[r2SCAN] silica (Ama2): volume = 15.1 Å³/atom; vs lab value: SiO2 (P3221): volume = 12.56 Å³/atom (diffraction)
[r2SCAN] Ba2CdAs2 (Cmc2_1): volume = 32.9 Å³/atom; vs lab value: volume = 32.18 Å³/atom (150 K, diffraction)
[r2SCAN] LuZnSn (P6_3/mmc): volume = 22.0 Å³/atom
[r2SCAN] EuYbGa4 (P-6m2): volume = 21.2 Å³/atom
[r2SCAN] USi (Pnma): volume = 22.0 Å³/atom
[r2SCAN] Y2TaReN6 (Pc): volume = 12.1 Å³/atom
[r²SCAN+rVV10] cubic perovskite calcium manganite: volume = 10.2 Å³/atom
[r2SCAN] Mn2Fe8C (Cmmm): volume = 11.5 Å³/atom
[PBE] Co7Ni (Im-3m): volume = 11.1 Å³/atom
[r2SCAN] NbIrBe (Pnma): volume = 13.4 Å³/atom
[PBEsol] TaFeP (Pnma): volume = 12.3 Å³/atom
[r2SCAN] ZrBeSi (I4_1md): volume = 14.6 Å³/atom
[r2SCAN] bismuth selenide (R-3c): volume = 31.5 Å³/atom; vs lab value: Bi2Se3 (R-3m): volume = 28.38 Å³/atom (diffraction)
[r2SCAN] europium fluorochloride (P4/nmm): volume = 19.4 Å³/atom
[r2SCAN] NaOsGe4 (I4/mcm), no spin: volume = 19.8 Å³/atom
[PBE] DyIrSb (P-62m): volume = 21.4 Å³/atom
[PBE] Ta4Pt5Sn5 (I-4): volume = 21.9 Å³/atom
[r2SCAN] Li5Mn4N6 (Cm): volume = 8.7 Å³/atom
[PBE] RbLuTiO4 (P4/nmm): volume = 14.6 Å³/atom
[r²SCAN+rVV10] La2MnVO6 (C2/m): volume = 12.2 Å³/atom
[r2SCAN] Mn3CBi (Pm-3m): volume = 14.8 Å³/atom
[r2SCAN] ErMo2Al4 (I4/mmm): volume = 17.0 Å³/atom
[r²SCAN+D4] Ti2NbSbTe5 (Cm): volume = 26.8 Å³/atom
[r2SCAN] Li8Ba2Cd9 (R-3m): volume = 23.7 Å³/atom
[r2SCAN] kyawthuite (bismuth antimonate): volume = 13.1 Å³/atom; vs lab value: volume = 12.86 Å³/atom (293 K, diffraction)
[r2SCAN] aluminum monoxycarbide (R-3m): volume = 11.6 Å³/atom
[PBE] NaYBr4 (P2/m): volume = 47.7 Å³/atom
[r²SCAN+U] MnBO3 (C2/c): volume = 9.2 Å³/atom
[r²SCAN+rVV10] vanadium(III) chloride (R-3): volume = 22.9 Å³/atom; vs lab value: volume = 22.62 Å³/atom (diffraction)
[r²SCAN+rVV10] Sr[B(OH)4]2 (P4/nnc): volume = 9.2 Å³/atom
[HSEsol] K2BrCl (R-3m): volume = 32.7 Å³/atom
[r²SCAN+U] FeInGe2O7 (C2): volume = 12.2 Å³/atom